{"compound": "GaSnO3", "space_group": "P-31m", "method": "PET-OMat-S (machine-learned potential)", "bulk modulus B [GPa]": 95}
{"compound": "K2FeGeTe4", "space_group": "I-42m", "system": "uniaxial strain ∥ [001]: +0.5%", "method": "DFT (PBEsol)", "average volume per atom [Å^3/atom]": 31}
{"compound": "Ca2N2S", "space_group": "C2/c", "method": "SevenNet-l3i5 (machine-learned potential)", "remark": "without LO-TO splitting", "highest Γ-point phonon frequency [cm^-1]": 1673}
{"compound": "face-centered cubic metallic silver", "system": "under uniaxial strain of +1.6% in the [111] direction, other dimensions fixed", "method": "WC", "calculated band-gap energy [eV]": 0.0, "measured": "unstrained Ag (Fm-3m): band gap = 0 eV (a metal, no gap)"}
{"compound": "C2CuN2S2", "space_group": "P21/c", "method": "r²SCAN+D3(BJ)", "magnetic moment per atom [μB/atom]": 0.1}
{"compound": "BaMgTl3", "space_group": "I-4m2", "method": "DFT (PBEsol)", "electronic DOS in a window of about ±0.2 eV centered on the Fermi energy [states/eV per atom]": 0.394, "Hill shear modulus [GPa]": 13.99, "Hill-averaged Young's modulus [GPa]": 36.88, "c11 [GPa]": 49.98, "c12 [GPa]": 20.22, "c13 [GPa]": 27.73}
{"compound": "HgCd3S3Se", "space_group": "R3m", "system": "on the lattice of HgZn3S3Se", "method": "PET-OMAD-S (machine-learned potential)", "remark": "without LO-TO splitting", "highest Γ-point phonon frequency [cm^-1]": 376}
{"compound": "ZnSbAs", "space_group": "P3m1", "method": "r²SCAN+D4", "average volume per atom [Å^3/atom]": 21}
{"compound": "ZnNi4AlP", "space_group": "P4/mmm", "method": "SevenNet-0 (machine-learned potential)", "bulk modulus B [GPa]": 163}
{"compound": "ordered Sr0.5Ca0.5AuAl", "space_group": "P-3m1", "method": "HSE06 hybrid DFT", "enthalpy of formation [eV atom⁻¹]": -0.6}
{"compound": "Mg2Hf4CN", "space_group": "P-3m1", "method": "optB86b-vdW", "calculated band-gap energy [eV]": 0.0}
{"compound": "PdNiSn", "space_group": "P4/nmm", "method": "r²SCAN-L", "enthalpy of formation [eV atom⁻¹]": -0.3}
{"compound": "niobium digermanide", "space_group": "P6222", "method": "r2SCAN meta-GGA", "D_calc [g/cm^3]": 8.155, "average nearest-neighbor distance [Å]": 2.669, "unit-cell parameter a [Å]": 4.980, "lattice constant c [Å]": 6.774, "mean distance between the niobium site and the 10 closest atoms [Å]": 2.799, "measured": "density = 8.295 g/cm³ (CrSi2 type, X-ray density), a = 4.967, c = 6.784 Å (CrSi2 type)"}
{"compound": "CaLaIrIn", "space_group": "Amm2", "method": "DFT (PBEsol)", "average volume per atom [Å^3/atom]": 26}
{"compound": "BaCu2GeS4", "space_group": "P3121", "system": "+1.6% biaxial strain in the (0001) plane, other dimensions held", "method": "DFT (PBEsol)", "remark": "doubtful", "average ε∞": 8.523, "long-wavelength refractive index n∞ averaged over polarisation directions": 2.919}
{"compound": "wakefieldite (yttrium vanadate)", "system": "-4.5% (001) biaxial strain", "method": "DFT (PBEsol)", "strain energy [meV per atom]": 47.69, "mean in-plane stress σ∥ (positive = tensile) [GPa]": -13.92}
{"compound": "Ti3S3Se2Te", "space_group": "R3", "system": "2 GPa", "method": "r²SCAN+D3(BJ)", "electronic DOS in a window of about ±0.2 eV centered on the Fermi energy [states/eV per atom]": 0.260}
{"compound": "Ga7PAs4Sb2", "space_group": "R3m", "method": "GFN1-xTB (tight binding)", "average volume per atom [Å^3/atom]": 25}
{"compound": "Sc2HfGa5", "space_group": "I4mm", "method": "DFT (PBEsol)", "enthalpy of formation [eV atom⁻¹]": -0.6}
{"compound": "Pt4Pd3Au5", "space_group": "Cm", "method": "HSE06 hybrid DFT", "average volume per atom [Å^3/atom]": 16}
{"compound": "CdInAsS", "space_group": "R3m", "system": "uniaxial strain ∥ [0001]: -1.5%", "method": "B3PW91", "calculated band-gap energy [eV]": 1.1}
{"compound": "InAlWO6", "space_group": "P-31c", "method": "MACE-MPA-0 (machine-learned potential)", "c44 [GPa]": 64.45, "ν (Hill average)": 0.294, "polycrystalline longitudinal elastic wave velocity vl [km/s]": 6.181, "aggregate shear-wave velocity VS [km/s]": 3.341, "Debye temperature ΘD from the average sound velocity [K]": 492.6}
{"compound": "Ca2In2I3Cl3", "space_group": "Cm", "method": "DFT (PBEsol)", "static εr": 14}
{"compound": "SmYO2Br2", "space_group": "Imma", "method": "SevenNet-0 (machine-learned potential)", "remark": "doubtful: it relaxed to a cell whose proportions differ from the given one's by over 8%", "Hill shear modulus [GPa]": 14.92, "Hill-averaged Young's modulus [GPa]": 36.84, "largest normal-mode wavenumber at the simulation cell's Brillouin-zone center [cm^-1]": 549.5, "ν (Hill average)": 0.234, "polycrystalline longitudinal elastic wave velocity vl [km/s]": 2.928, "aggregate shear-wave velocity VS [km/s]": 1.724}